First-principles data

crystal	symmetry	system	experiment	theory	remark	result
orthorhombic Hf2SnNbO8	Cmm2, #35	-	-	DFT (r2SCAN)	without LO-TO splitting	highest phonon wavenumber at q = 0 (without LO–TO splitting) 764 cm⁻¹
rhombohedral ordered Ga0.5Al0.5N	R3m, #160	at 6 GPa	-	N12	-	volume per atom 10 Å3/atom
Cu3Pt	Pm-3m	-	formation enthalpy -43.2 kJ/mol	OFR2	-	ΔH_f -0.1 eV atom⁻¹
monoclinic Ba6S5Te	C2/m, #12	-	-	B1WC	-	volume per atom 33 Å3/atom
monoclinic Cd3HgZn2Te6	Cm, #8	(100) plane strained biaxially by +2%	-	hybrid DFT (HSE06)	-	volume per atom 34 Å3/atom
tetragonal Ba4MgSn	P4/mmm, #123	-	-	SevenNet-0 (machine-learned potential)	-	lowest zone-center optical phonon frequency (negative if imaginary) 19.54 cm⁻¹
In2Al2PAs3	R3m	+1.12% shear strain between [1-100] and [11-20]	-	PET-OMat-S+D3(BJ) (machine-learned potential)	without LO-TO splitting	highest phonon wavenumber at q = 0 (without LO–TO splitting) 369 cm⁻¹
cubic ZrTaNb2	Fm-3m, #225	-	-	MACE-MPA-0 (machine-learned potential)	-	longitudinal sound speed in the polycrystalline material 3.615 km/s; v_t (polycrystal) 0.728 km/s; θ_D from the mean sound velocity 92.23 K